DFT results

Compound; Symmetry; Case; Functional; Remark; Result; lab value
LiO; P4_2/mnm, no. 136; +0.8% axial strain in the [100] direction; AM05; -; atomic volume 10.0 A^3/atom; unstrained LiO (P63/mmc): volume = 8.37 Å³/atom (diffraction)
C4GeSi4Sn; I-4, no. 82; -; r2SCAN; -; theoretical bandgap energy 1.30 eV; -
AuBa2BrO2; R-3m, no. 166; -; PBEsol; doubtful; m_h* (harmonic average over directions) 3.942 m_0; -
CS3Sc4; I4/mmm, no. 139; -; PBEsol; -; "mean density of states in a window of roughly ±0.2 eV centred on E_F 0.348 states/eV per atom; G_H 80.45 GPa; Young's modulus E in the Hill approximation 195.8 GPa; C11 283.9 GPa; C12 38.65 GPa; C13 39.20 GPa"; -
CoNiP; P4/nmm; -; HSE03; -; atomic volume 10.8 A^3/atom; -
Cd2HgMgSSe3; Pm, no. 6; -; LAK; -; m_e* 0.13 m_0; -
Zn3BiI3; Pm; on the lattice of Zn3SbI3; PBEsol; -; theoretical bandgap energy 0.27 eV; -
Ag5Y; P4/mmm, no. 123; with the lattice vectors of Mg5Y; HSE06; -; mean density of states in a window of roughly ±0.2 eV centred on E_F 0.385 states/eV per atom; -
Al2AuPdTa2; C2/m, no. 12; -; r2SCAN; -; mean density of states in a window of roughly ±0.2 eV centred on E_F 0.548 states/eV per atom; -
orthorhombic PtSi; Pnma; +1% uniaxial strain along [001]; mBEEF; -; "mean density of states in a window of roughly ±0.2 eV centred on E_F 0.225 states/eV per atom; ΔE vs. the undeformed cell 1.057 meV/atom; uniaxial normal stress (compression negative) 2.218 GPa"; -
MnNb2O6; C2/m, no. 12; -; r²SCAN+rVV10; -; m_e* 1.35 m_0; -
Cd4Hg3S6Se; R3m, no. 160; -; HSE06; -; "theoretical lowest direct band-gap energy E_dir 0.650 eV; m_h* (harmonic average over directions) 0.276 m_0"; -